How well do first-principles methods describe silver subfluoride (Ag2F) (P-3m1)?

Lattice constant c
- calculated, PBE: 5.787 Å
- calculated, PBEsol: 5.738 Å
- calculated, r2SCAN: 5.723 Å
- measured: 5.71 Å (anti-CdI2 type)
- measured: 5.695 Å (300 K, neutron powder diffraction)
- measured: 5.688 Å (diffraction)

Lattice constant a
- calculated, PBEsol: 2.944 Å
- calculated, PBE: 3.045 Å
- calculated, r2SCAN: 2.995 Å
- measured: 2.977 Å (20 K, neutron powder diffraction)
- measured: 2.989 Å (anti-CdI2 type)
- measured: 2.99 Å (CdI2 type (C6))

Volume
- calculated, BLYP: 16.37 Å³/atom
- calculated, PBE: 15.51 Å³/atom
- calculated, HSE06: 15.35 Å³/atom
- calculated, PBE+D3+SOC: 14.84 Å³/atom
- calculated, SevenNet-l3i5 (machine-learned potential): 15.64 Å³/atom
- calculated, PET-OMAD-S (machine-learned potential): 14.34 Å³/atom
- calculated, PBEsol: 14.34 Å³/atom
- calculated, LDA: 13.7 Å³/atom
- calculated, PET-MAD-S 1.6 (machine-learned potential): 14.84 Å³/atom
- calculated, SCAN: 14.66 Å³/atom
- calculated, SevenNet-0 (machine-learned potential): 15.6 Å³/atom
- calculated, PET-OMat-S (machine-learned potential): 15.46 Å³/atom
- calculated, r2SCAN: 14.82 Å³/atom
- calculated, r²SCAN+rVV10: 14.5 Å³/atom
- measured: 14.56 Å³/atom (diffraction)

Resistivity at 300 K
- calculated, r2SCAN: 15.18 μΩ cm
- calculated, PBEsol: 13.97 μΩ cm
- measured: 90.9 μΩ cm (in the basal plane, 295 K, conductivity, along metallic layers)

Band gap
- calculated, PBE: 0.00 eV
- calculated, rVV10: 0.00 eV
- calculated, RPBE: 0.00 eV
- calculated, AM05: 0.00 eV
- calculated, BLYP: 0.00 eV
- calculated, HSE06: 0.00 eV
- calculated, r²SCAN+SOC: 0.00 eV
- calculated, rSCAN: 0.00 eV
- calculated, LDA: 0.00 eV
- calculated, LDA (VWN): 0.00 eV
- calculated, r²SCAN+rVV10: 0.00 eV
- calculated, PBEsol: 0.00 eV
- calculated, r2SCAN: 0.00 eV
- calculated, WC: 0.00 eV
- measured: 0 eV (hexagonal, a metal, no gap)

Density
- calculated, r²SCAN+rVV10: 8.96 g/cm³
- calculated, SCAN: 8.86 g/cm³
- calculated, r2SCAN: 8.77 g/cm³
- calculated, PBEsol: 9.041 g/cm³
- calculated, PBE: 8.379 g/cm³
- calculated, HSE06: 8.47 g/cm³
- calculated, r²SCAN+D4: 8.89 g/cm³
- calculated, rev-vdW-DF2: 8.71 g/cm³
- measured: 8.57 g/cm³
- measured: 8.6 g/cm³ (298 K)